* thenardite (Na2SO4) (space group Fddd): DFT (LDA) V/N 11.9 Å^3/atom [expt.: volume 12.67 Å³/atom (diffraction)]
* monoclinic PtPdSe2S2 (space group P21/c, monoclinic): DFT-PBEsol V/N 20.8 Å^3/atom
* trigonal AuAlSn2 (space group P-3m1, trigonal): DFT-PBEsol V/N 22.7 Å^3/atom
* triclinic Cs3Mg3Br5Cl4 (space group P-1, triclinic): DFT-PBEsol V/N 29.3 Å^3/atom
* trigonal TaNBr (space group P3m1, trigonal): PBE+D3(BJ) V/N 17.1 Å^3/atom
* hcp Al (space group P63/mmc): SevenNet-l3i5 (machine-learned potential) V/N 16.5 Å^3/atom [expt.: Al (Fm-3m): volume 16.41 Å³/atom (diffraction)]
* ZnHg3S2Te2 (space group P3m1): SevenNet-0 (machine-learned potential) V/N 30.1 Å^3/atom
* rhombohedral NaBiF4 (space group R-3m, rhombohedral): DFT-PBE V/N 15.7 Å^3/atom